Compound	Space group	Case	Functional	Remark	Result	expt.
trigonal NiSb4Te7	P-3m1	pressure: 8 GPa	rev-vdW-DF2	doubtful: the average over energy may be far from the value at the Fermi level itself, and can even change the other way	density of states N(E) averaged over approximately E_F ± 0.4 eV 0.458 states/eV per atom	-
orthorhombic MoNbHf4N6	Amm2	-	HSE06 hybrid DFT	-	density of states N(E) averaged over approximately E_F ± 0.4 eV 0.201 states/eV per atom	-
hexagonal Co13Ti3	P-6m2	-	SOGGA	-	density of states N(E) averaged over approximately E_F ± 0.4 eV 1.131 states/eV per atom; spin polarisation of the electronic states near the Fermi level -47.13 %; max. atomic spin moment m_s 1.694 Bohr magnetons	-
LaY5Bi6	C2/m	-2.4% uniaxial strain along [100]	WC	-	density of states N(E) averaged over approximately E_F ± 0.4 eV 0.181 states/eV per atom	-
RuSn2	I4/mcm	-	DFT-LDA	-	density of states N(E) averaged over approximately E_F ± 0.4 eV 0.692 states/eV per atom	-
monoclinic Al7NiRh2Ru4	C2/m	-	r2SCAN meta-GGA	-	density of states N(E) averaged over approximately E_F ± 0.4 eV 0.286 states/eV per atom	-
orthorhombic CoMnV6	Cmmm	+1.5% (010) biaxial strain	r²SCAN+rVV10	-	density of states N(E) averaged over approximately E_F ± 0.4 eV 0.874 states/eV per atom; strain energy per atom 7.582 meV atom⁻¹; average in-plane stress (tensile positive) 6.442 GPa	-
tetragonal NiAg9Ta2	I4/mmm	I4/mmm-type order, 56% pairs of dissimilar atoms	EV93	-	density of states N(E) averaged over approximately E_F ± 0.4 eV 0.572 states/eV per atom	-
monoclinic Tl5Ir2	C2/c	-	DFT (PBEsol)	-	density of states N(E) averaged over approximately E_F ± 0.4 eV 0.509 states/eV per atom; Voigt–Reuss–Hill shear modulus 20.80 GPa; aggregate Young's modulus Y (VRH) 57.01 GPa; Poisson's ratio (Voigt–Reuss–Hill average) 0.370; polycrystalline longitudinal sound velocity 2.628 km s⁻¹; polycrystalline transverse sound velocity 1.193 km s⁻¹	-
tetragonal Ni2PtCoSi4	I4mm	I4mm-type order, 20% pairs of dissimilar atoms	r2SCAN meta-GGA	-	density of states N(E) averaged over approximately E_F ± 0.4 eV 0.315 states/eV per atom; E_rel (reference: I4mm ordering, 100% unlike pairs) 1.902 meV atom⁻¹	-
monoclinic CoRu5Nb2Ta2	Cm	Cm-type order, 60% pairs of dissimilar atoms	DFT (PBEsol)	doubtful: it relaxed to a cell whose proportions differ from the given one's by over 8%	density of states N(E) averaged over approximately E_F ± 0.4 eV 0.646 states/eV per atom; E_rel (reference: Cm ordering, 80% unlike pairs) -0.041 meV atom⁻¹	-
orthorhombic ordered Be2Hf0.25Ti0.75	Fmmm	-	DFT (PBEsol)	-	density of states N(E) averaged over approximately E_F ± 0.4 eV 0.622 states/eV per atom	-
monoclinic Co4V3TiSi4	Pm	-	DFT (PBEsol)	-	density of states N(E) averaged over approximately E_F ± 0.4 eV 0.776 states/eV per atom	-
hexagonal Cu6Pt3NiSc6	P-6	pressure: 6 GPa	r2SCAN meta-GGA	-	density of states N(E) averaged over approximately E_F ± 0.4 eV 0.636 states/eV per atom	-
Pb3VN3	Cmcm	-	r2SCAN meta-GGA	-	density of states N(E) averaged over approximately E_F ± 0.4 eV 0.288 states/eV per atom	-
monoclinic TaTiO4	P2/c	-	r2SCAN meta-GGA	-	density of states N(E) averaged over approximately E_F ± 0.4 eV 0.287 states/eV per atom; spin polarisation of the electronic states near the Fermi level 93.42 %; max. atomic spin moment m_s 0.813 Bohr magnetons	-
tetragonal InAuF5	P4/n	-	DFT-LDA	doubtful: differences from other cells or methods may come from unequal k-meshes, smearings or other settings	density of states N(E) averaged over approximately E_F ± 0.4 eV 0.304 states/eV per atom	-
trigonal Zr2W2Se3Te5	P3m1	same cell size and shape as W2Mo2Se3Te5	optB88-vdW	-	density of states N(E) averaged over approximately E_F ± 0.4 eV 0.517 states/eV per atom	-
hexagonal Ti3C2As	P63/mmc	(10-10) plane strained biaxially by -3%, remaining dimensions unchanged	HSE06 hybrid DFT	-	density of states N(E) averaged over approximately E_F ± 0.4 eV 0.313 states/eV per atom; strain energy per atom 34.31 meV atom⁻¹; average in-plane stress (tensile positive) -16.86 GPa	-
orthorhombic Cu9NiPt2	Cmmm	+1.5% (001) biaxial strain	WC	-	density of states N(E) averaged over approximately E_F ± 0.4 eV 0.582 states/eV per atom	-
rhombohedral Al4Pt2Mo	R-3m	-	optB88-vdW	-	density of states N(E) averaged over approximately E_F ± 0.4 eV 0.647 states/eV per atom	-
USb2	P4/nmm	-	PBEsol+U	-	density of states N(E) averaged over approximately E_F ± 0.4 eV 2.151 states/eV per atom; max. atomic spin moment m_s 1.812 Bohr magnetons	ordered moment = 1.88 μB (for U)
PtTeSe	P-3m1	-	MN15-L	-	density of states N(E) averaged over approximately E_F ± 0.4 eV 0.334 states/eV per atom	-
trigonal Sn6Ge5Si	P3m1	-0.8% (0001) biaxial strain	DFT (PBEsol)	-	density of states N(E) averaged over approximately E_F ± 0.4 eV 0.205 states/eV per atom; average in-plane stress (tensile positive) -0.783 GPa	-
Mo2Pd2GeSi	Pmc21	-	r2SCAN meta-GGA	-	density of states N(E) averaged over approximately E_F ± 0.4 eV 0.709 states/eV per atom; Voigt–Reuss–Hill shear modulus 70.93 GPa; aggregate Young's modulus Y (VRH) 191.8 GPa; Poisson's ratio (Voigt–Reuss–Hill average) 0.352; polycrystalline longitudinal sound velocity 5.698 km s⁻¹; polycrystalline transverse sound velocity 2.725 km s⁻¹	-
monoclinic Mo3VS7Se	Cm	-3% strain along the [001] axis, no transverse cell relaxation	optB88-vdW	-	density of states N(E) averaged over approximately E_F ± 0.4 eV 0.326 states/eV per atom	-
orthorhombic WNb11	Immm	uniaxial strain ∥ [010]: +0.75%	HSE06 hybrid DFT	-	density of states N(E) averaged over approximately E_F ± 0.4 eV 1.107 states/eV per atom	-
orthorhombic Ni6PdFe5	Cmmm	-	r2SCAN meta-GGA	-	density of states N(E) averaged over approximately E_F ± 0.4 eV 0.660 states/eV per atom; spin polarisation of the electronic states near the Fermi level -57.15 %; max. atomic spin moment m_s 3.018 Bohr magnetons	-
TaSi5CGe5	P3m1	-	vdW-DF3-opt1	-	density of states N(E) averaged over approximately E_F ± 0.4 eV 0.394 states/eV per atom	-
orthorhombic Sn7Ni2La3	Cmmm	-	DFT (PBEsol)	-	density of states N(E) averaged over approximately E_F ± 0.4 eV 0.418 states/eV per atom	-
GeSn3S6Te2	P3m1	-	HSE06+D3(BJ)	-	density of states N(E) averaged over approximately E_F ± 0.4 eV 0.170 states/eV per atom	-
monoclinic Ni4TiZrHfAs3P	Pm	+2% (001) biaxial strain	HSE06 hybrid DFT	doubtful: the average over energy may be far from the value at the Fermi level itself, and can even change the other way	density of states N(E) averaged over approximately E_F ± 0.4 eV 0.202 states/eV per atom	-